Simulation summary

formula, symmetry, case, theory, remark, result, measured
tetragonal Cu4O3, "I41/amd, no. 141", "Cd_Cu (4-fold site), 1 of 16 replaced", AM05, doubtful: it includes the strain energy of another functional's geometry, ΔE_sub -0.6 eV, -
hexagonal SnTi4C2Se, "P-6m2, no. 187", -, HISS, -, average DOS within approximately ±0.4 eV of the Fermi level 0.327 states/eV per atom, -
monoclinic AgSbO3, "C2/m, no. 12", "V_O^0 (site 2 of 2), 30-atom simulation cell", GW (G₀W₀@r²SCAN), -, calculated largest Eg near the Fermi energy 2.117 eV; calculated E_LUMO − E_HOMO 2.117 eV, "undoped AgSbO3 (ilmenite, R-3): band gap 2.5 eV (ceramic, 300 K, spectroscopic ellipsometry)"
cubic PbRa2TeO6, "Fm-3m, no. 225", "(110) surface, 12.3 Å thick layer", MS-B86bl, doubtful: it includes the strain energy of another functional's geometry, E_surf 0.5 J/m², -